Simulation summary

Within r2SCAN+rVV10, orthorhombic Ca3PdO4 [Cmce] is found to have a bulk modulus of 126 GPa.
Within r²SCAN, monoclinic bismuth nickelate [P21/c] is found to have a bulk modulus of 140 GPa.
trigonal ScZrTa2N4 [P-3m1] was studied in r²SCAN, where its bulk modulus equals 299 GPa.
orthorhombic W2RhPt3 [Pmn21] was studied in r²SCAN, where its bulk modulus equals 311 GPa.
monoclinic Ta3Zn2Al10 [C2/m] was studied in r²SCAN, where its bulk modulus equals 120 GPa.
Within r²SCAN, trigonal YIn5O2 [P-3m1] is found to have a bulk modulus of 47 GPa.
Within r²SCAN, orthorhombic TlTaWO6 [Ima2] is found to have a bulk modulus of 97 GPa.
Within r²SCAN, trigonal ZnGa3Al2As6 [P31m] is found to have a bulk modulus of 71 GPa.
Within r2SCAN+rVV10, tetragonal Nb3Ag [P4/mmm] is found to have a bulk modulus of 164 GPa.
Be2Ge3O8 [C2/m] was studied in r²SCAN, where its bulk modulus equals 219 GPa.
monoclinic LiAsSeS [Cc] was studied in r2SCAN+rVV10, where its bulk modulus equals 27 GPa.
cubic Zr3Al3C [Fd-3m] was studied in r²SCAN, where its bulk modulus equals 135 GPa.
Within r2SCAN+rVV10, trigonal CaPtTe2Cl2 [P-3m1] is found to have a bulk modulus of 26 GPa.
Within r²SCAN, LaCuSi2 [Cmcm] is found to have a bulk modulus of 100 GPa.
Within r²SCAN, orthorhombic ZrWCo [Imma] is found to have a bulk modulus of 181 GPa.
Within r²SCAN, trigonal Y7Cu2P3S5 [P3m1] is found to have a bulk modulus of 95 GPa.
Within r2SCAN+rVV10, rhombohedral Bi2Sb2Te3 [R-3m] is found to have a bulk modulus of 33 GPa.
hexagonal TiWNi6 [P-6m2] was studied in r²SCAN, where its bulk modulus equals 242 GPa.
orthorhombic CuPd2O3 [Cccm] was studied in r2SCAN+U, where its bulk modulus equals 176 GPa.
Within r2SCAN+rVV10, triclinic Ga3N2O2F11 [P-1] is found to have a bulk modulus of 46 GPa.
TiW2O6F3 [P3m1] was studied in GGA-PBEsol, where its bulk modulus equals 165 GPa.
Within r²SCAN, tetragonal PtAu3 [I4/mmm] is found to have a bulk modulus of 180 GPa.
rhombohedral CuSc2AsS2 [R3m] was studied in r²SCAN, where its bulk modulus equals 90 GPa.
Within r²SCAN, rhombohedral LaNiO3 is found to have a bulk modulus of 186 GPa. In experiments on it, the bulk modulus is 188 GPa (powder, room-temperature measurement).
Within r2SCAN+rVV10, rhombohedral ScGeSe3 [R-3] is found to have a bulk modulus of 32 GPa.
Within r2SCAN+rVV10, trigonal Tl2ReO3F3 [P3m1] is found to have a bulk modulus of 39 GPa.
cubic Li3UN3 [Pm-3m] was studied in r²SCAN, where its bulk modulus equals 146 GPa.
Sr2LaCu3O6 [Cmcm] was studied in r²SCAN, where its bulk modulus equals 105 GPa.
Within r²SCAN, rhombohedral Sr7LaTa6V2O24 [R3] is found to have a bulk modulus of 169 GPa.
Within r²SCAN, tetragonal AgCu2TaSe4 [P-42m] is found to have a bulk modulus of 31 GPa.
Within r2SCAN+U, monoclinic Cu4ZnPt3O8 [C2/m] is found to have a bulk modulus of 174 GPa.
Lu7BiMo4O24 [P2] was studied in r2SCAN+U, where its bulk modulus equals 169 GPa.